{"formula": "strontium oxide (SrO2)", "sg": "#139", "xc": "HSE06", "computed least direct gap [eV]": 4.76}
{"formula": "calcium hafnium oxide (Ca6HfO8)", "sg": "#225", "xc": "HSE06", "computed least direct gap [eV]": 5.85}
{"formula": "Tl2Te2O7", "sg": "#74", "xc": "HSE06", "computed least direct gap [eV]": 0.91}
{"formula": "cesium copper tin fluoride (Cs2Cu3SnF12)", "sg": "#14", "xc": "HSE06", "computed least direct gap [eV]": 4.92}
{"formula": "CsCdP", "sg": "I41/acd", "xc": "HSE06", "computed least direct gap [eV]": 1.37, "computed band gap with spin-orbit coupling [eV]": 1.35}
{"formula": "rhombohedral GeSe", "xc": "HSE06", "computed least direct gap [eV]": 0.76, "density [g/cm³]": 5.39, "experiment": "GeSe (Pnma): density 5.6 g/cm³; GeSe (orthorhombic layered, Pnma): smallest direct gap 1.21 eV (300 K, photoreflectance)"}
{"formula": "ordered Cs0.5Na0.5SnSb", "sg": "#166", "xc": "HSE06", "computed least direct gap [eV]": 0.60}
{"formula": "Na2SO3", "sg": "#147", "xc": "HSE06", "computed least direct gap [eV]": 6.65}
{"formula": "ordered Cs0.5K0.5GaO2", "sg": "#61", "xc": "HSE06", "computed least direct gap [eV]": 4.76}
{"formula": "ScAsS3", "sg": "Pnma", "xc": "r²SCAN", "computed least direct gap [eV]": 1.53, "computed band gap with spin-orbit coupling [eV]": 1.21}
{"formula": "indium sulfide (In3S2)", "sg": "#12", "xc": "r²SCAN", "computed least direct gap [eV]": 1.01}
{"formula": "BiMgZnSc3S8", "sg": "#160", "xc": "HSE06", "computed least direct gap [eV]": 2.35, "density [g/cm³]": 3.69, "energy above competing phases [meV/atom]": 30}
{"formula": "cobalt gold aluminum oxide (CoAu2AlO4)", "sg": "#164", "xc": "HSE06", "computed least direct gap [eV]": 2.44, "computed band gap with spin-orbit coupling [eV]": 1.53}
{"formula": "YTa2O5N", "sg": "#7", "xc": "HSEsol", "computed least direct gap [eV]": 4.16, "density [g/cm³]": 8.40, "energy above competing phases [meV/atom]": 58}
{"formula": "lithium ruthenium aluminum hydride (LiRuAlH6)", "sg": "#146", "xc": "HSE06", "computed least direct gap [eV]": 3.92, "computed band gap with spin-orbit coupling [eV]": 3.75, "density [g/cm³]": 2.81, "energy above competing phases [meV/atom]": 29}
{"formula": "silver zinc gallium selenide (AgZn2GaSe4)", "sg": "#121", "xc": "HSE06", "computed least direct gap [eV]": 1.84}